Calculated properties

* HgAl4P4Te [R3m]: MS0 formation energy -0.60 eV/atom
* Co1 Pt1 [P-3m1], +1% (0001) biaxial strain, out-of-plane dimension fixed: DFT-PBEsol density of states within about 0.2 eV of the Fermi energy 0.742 states/eV per atom, mean Fermi velocity ⟨vF⟩ 4.706 10⁵ m/s, electron spin polarization in an energy window around EF -46.05 %, largest local magnetic moment (spin contribution) 1.857 μB, atomic orbital magnetic moment (most magnetic element) 0.084 μB, E_strain 5.003 meV/atom; vs observed: Co1 Pt1 (P4/mmm): ordered moment = 1.7 μB (for Co, on a powder)
* brookite TiO2: Buckingham (force field) V/N 10.6 A^3/atom; vs observed: volume = 10.72 Å³/atom (diffraction)
* Eu1 I1 O1 [P4/nmm]: HSE06+D3(BJ) largest local magnetic moment (spin contribution) 5.912 μB
* Mn3STe2 [P3m1], on the lattice of Zn3STe2: PBEsol+DMFT calculated Eg 0.25 eV
* Ag2 Cu1 O4 P1 [P1], uniaxial strain ε = +1.6% along [001]: ωB97X calculated Eg 6.82 eV
* pyrite-type PtP2 [Pa-3]: DFT (r2SCAN) V/N 15.6 A^3/atom; vs observed: volume = 15.40 Å³/atom (diffraction)
* Hg2 S1 Se1 Sn1 Te1 [Cmcm]: DFT-PBEsol calculated Eg 0.00 eV
* Cu6 Pb1 [R-3m]: SG4 V/N 13.6 A^3/atom
* Au1 W1 Zr2 [P4/mmm]: DFT (LDA) density of states within about 0.2 eV of the Fermi energy 0.790 states/eV per atom, mean Fermi velocity ⟨vF⟩ 4.154 10⁵ m/s
* Cd1 Cu2 Ge1 S3 Se1 [P1]: DFT (LDA) electron effective mass m* 0.08 m0
* Mo1 Nb1 Se4 [P-3m1], uniaxial strain ε = +1.5% along [11-20]: DFT (r2SCAN) calculated Eg 0.00 eV